First-principles data

DFT (PBEsol) run on Pb2SrHf2O7 (space group I4/mmm, #139) (remark: without LO-TO splitting) finished: highest optical phonon frequency at Γ = 735 1/cm
DFT (PBEsol) run on CsRbHCl (space group R3m) (remark: without LO-TO splitting) finished: highest optical phonon frequency at Γ = 549 1/cm
HSE06 hybrid DFT run on MnSnO3 (space group R-3, #148), in the MgSnO3 lattice (remark: without LO-TO splitting) finished: highest optical phonon frequency at Γ = 685 1/cm
DFT (PBEsol) run on rhombohedral CsGeCl3 (space group R3m) (remark: without LO-TO splitting) finished: highest optical phonon frequency at Γ = 168 1/cm [measured: highest zone-centre phonon = 237 cm⁻¹ (powder, unpolarised Raman)]
HSE06+D3(BJ) run on TiNBr (space group R-3m, #166), uniaxially strained by -2% along [11-20] (remark: without LO-TO splitting) finished: highest optical phonon frequency at Γ = 674 1/cm
DFT-LDA run on InAl3N2P2 (space group P3m1, #156) (remark: without LO-TO splitting) finished: highest optical phonon frequency at Γ = 696 1/cm
r2SCAN meta-GGA run on Cs4BaSr3Bi4 (space group I-42m) (remark: without LO-TO splitting) finished: highest optical phonon frequency at Γ = 133 1/cm
SevenNet-0 (machine-learned potential) run on MoNb3C2N2 (space group P3m1, #156) (remark: without LO-TO splitting) finished: highest optical phonon frequency at Γ = 680 1/cm
HSE06 hybrid DFT run on BiAuOSe (space group Cmme, #67) (remark: without LO-TO splitting) finished: highest optical phonon frequency at Γ = 410 1/cm
rVV10 run on TiPtS3Se (space group P3m1, #156), (0001) in-plane biaxial strain of -1.6% (remark: without LO-TO splitting) finished: highest optical phonon frequency at Γ = 343 1/cm
DFT (PBEsol) run on HfTaV4 (space group F-43m, #216) (remark: without LO-TO splitting) finished: highest optical phonon frequency at Γ = 321 1/cm
DFT (PBEsol) run on WTiSiN (space group Pmm2, #25) (remark: without LO-TO splitting) finished: highest optical phonon frequency at Γ = 595 1/cm
DFT (PBEsol) run on Al4CO4 (space group Cmc21), +0.75% uniaxial strain along [001] (remark: without LO-TO splitting) finished: highest optical phonon frequency at Γ = 890 1/cm
HSE06 hybrid DFT run on CrSi2 (space group Fddd, #70) (remark: without LO-TO splitting) finished: highest optical phonon frequency at Γ = 529 1/cm [measured: CrSi2 (P6222): highest zone-centre phonon = 456 cm⁻¹ (the highest Raman-active mode, at 295 K, by Raman spectroscopy, on a single crystal)]
HSE06 hybrid DFT run on In3S2 (space group R-3m, #166), in the Sc3S2 lattice (remark: without LO-TO splitting) finished: highest optical phonon frequency at Γ = 224 1/cm
r2SCAN meta-GGA run on La3YSc4S12 (space group Pm, #6) (remark: without LO-TO splitting) finished: highest optical phonon frequency at Γ = 359 1/cm
DFT (PBEsol) run on CaLa2CrO6 (space group R-3, #148) (remark: without LO-TO splitting) finished: highest optical phonon frequency at Γ = 678 1/cm
PET-OMat-S (machine-learned potential) run on Hf2ZrMoC4 (space group Pmmm, #47) (remark: without LO-TO splitting) finished: highest optical phonon frequency at Γ = 673 1/cm
HSE06+D3 run on Mo2SSe2Te (space group Pm), +2% biaxial strain in the (001) plane, other dimensions held (remark: without LO-TO splitting) finished: highest optical phonon frequency at Γ = 411 1/cm
DFT (PBEsol) run on Ti4C3N (space group P4/mmm, #123) (remark: without LO-TO splitting) finished: highest optical phonon frequency at Γ = 650 1/cm
r2SCAN meta-GGA run on Ca2PtGaO6 (space group R-3, #148), at a pressure of 8 GPa (remark: without LO-TO splitting) finished: highest optical phonon frequency at Γ = 791 1/cm
r2SCAN meta-GGA run on Cs2PbF6 (space group P-3m1, #164), at a pressure of 4.5 GPa (remark: without LO-TO splitting) finished: highest optical phonon frequency at Γ = 524 1/cm
PET-OMat-S (machine-learned potential) run on MgLuZn (space group P-62m, #189), in the MgLaZn lattice (remark: without LO-TO splitting) finished: highest optical phonon frequency at Γ = 207 1/cm
PET-OMAD-S (machine-learned potential) run on TaMo5 (space group Cmmm, #65), (001) in-plane biaxial strain of -1% (remark: without LO-TO splitting) finished: highest optical phonon frequency at Γ = 262 1/cm